Q: What does DFT (LDA) give for MgZrIrGa (space group F-43m) (remark: without LO-TO splitting)?
A: The highest optical phonon frequency at Γ is 316 cm⁻¹.

Task: estimate the DFT-r2SCAN result for MgAl2TiO6 (space group R-3) (remark: without LO-TO splitting).
Answer: highest optical phonon frequency at Γ 693 cm⁻¹

Q: What does DFT-r2SCAN give for AuZn4 (space group Immm) (in the unit cell of AuAg4) (remark: without LO-TO splitting)?
A: The highest optical phonon frequency at Γ is 111 cm⁻¹.

Task: estimate the DFT-PBEsol result for rhombohedral Al4C3 (space group R-3m) (uniaxial strain ∥ [11-20]: +1.2%) (remark: without LO-TO splitting).
Answer: highest optical phonon frequency at Γ 858 cm⁻¹
Measurements on unstrained Al4C3 (R-3m) find a highest zone-centre phonon of 864.4 cm⁻¹ (powder, Raman).

Q: What does DFT-PBEsol give for VTaNbC3 (space group Imm2) (remark: without LO-TO splitting)?
A: The highest optical phonon frequency at Γ is 694 cm⁻¹.

Task: estimate the r2SCAN+rVV10 result for orthorhombic GeS (space group Pnma) (+1.6% uniaxial strain along [001], other dimensions held) (remark: without LO-TO splitting).
Answer: highest optical phonon frequency at Γ 340 cm⁻¹

Q: What does DFT-r2SCAN give for Mn4Co4BiSb3 (space group P-43m) (remark: doubtful; without LO-TO splitting)?
A: The highest optical phonon frequency at Γ is 241 cm⁻¹.

Task: estimate the DFT-PBEsol result for Ti2PtRhCu2Al2 (space group P-4m2) (remark: without LO-TO splitting).
Answer: highest optical phonon frequency at Γ 333 cm⁻¹

Q: What does DFT-r2SCAN give for Ag2Fe2SeTe3 (space group C2) (remark: not the ground state; without LO-TO splitting)?
A: The highest optical phonon frequency at Γ is 241 cm⁻¹.

Task: estimate the DFT-r2SCAN result for WCo3Al2 (space group P4/mmm) (+0.75% biaxial strain in the (001) plane) (remark: without LO-TO splitting).
Answer: highest optical phonon frequency at Γ 404 cm⁻¹

Q: What does DFT-PBEsol give for CsK4CuO2Se (space group P4/mmm) (+1.5% uniaxial strain along [001], other dimensions held) (remark: without LO-TO splitting)?
A: The highest optical phonon frequency at Γ is 617 cm⁻¹.

Q: What does DFT-r2SCAN give for Zn2Sn2SSe2Te (space group Pmm2) (remark: without LO-TO splitting)?
A: The highest optical phonon frequency at Γ is 209 cm⁻¹.